Computed values

| Formula | Space group | System | observed | Theory | Remark | Average volume per atom [Å³/atom] |
|---|---|---|---|---|---|---|
| Rb2BaSn2Te4 | C2/m | - | - | r2SCAN+SOC | - | 40.6 |
| AlIr2Mo | P4/mmm, No. 123 | - | - | SCAN+rVV10 | - | 13.7 |
| Zn2RbCsP2 | P-3m1, No. 164 | - | - | PET-OMat-S (machine-learned potential) | - | 28.1 |
| NiFe7 | R-3m, No. 166 | - | - | DFT-PBEsol | - | 11.0 |
| Si | C2/m, No. 12 | biaxial ε_∥ = +4.5%, (001) plane | unstrained Si (Fd-3m): volume 20.02 Å³/atom (298 K, diffraction) | DFT-PBEsol | - | 22.0 |
| PbZnAg2O4 | I-4, No. 82 | - | - | GAM | doubtful: it relaxed to a cell whose proportions differ from the given one's by over 8% | 17.1 |
| Ni5Ta | P-62m, No. 189 | -3% axial strain in the [0001] direction | - | DFT-HSE06 | - | 11.3 |
| La3Rh2In3 | P-62m | - | - | MS2 | - | 25.0 |